Calculated properties

1. Ca3Bi2 (calcium bismuthide) in P-3m1, trigonal: r²SCAN electronic contribution to the dielectric constant 8.83, lowest optical phonon frequency at Γ 58 cm⁻¹, wavenumber of the highest vibrational mode at the Brillouin zone center with TO–LO splitting 194 cm⁻¹, mean polar phonon frequency 119 cm⁻¹
2. Pb3MgNb2O9 (PMN) in C2/m, monoclinic: r²SCAN electronic contribution to the dielectric constant 6.25, lowest optical phonon frequency at Γ -107 cm⁻¹, wavenumber of the highest vibrational mode at the Brillouin zone center with TO–LO splitting 832 cm⁻¹ [lab value: Pb3MgNb2O9 (cubic perovskite (average), B-site disordered relaxor, Pm-3m): electronic permittivity = 5.83 (single crystal, fit of IR reflectivity)]
3. HoCu3Cl6 in R3, rhombohedral: r²SCAN electronic contribution to the dielectric constant 3.53, lowest optical phonon frequency at Γ 38 cm⁻¹, wavenumber of the highest vibrational mode at the Brillouin zone center with TO–LO splitting 340 cm⁻¹, mean polar phonon frequency 63 cm⁻¹
4. Ti2SnO6 in C2/c, monoclinic: r²SCAN electronic contribution to the dielectric constant 5.45, lowest optical phonon frequency at Γ 131 cm⁻¹, wavenumber of the highest vibrational mode at the Brillouin zone center with TO–LO splitting 843 cm⁻¹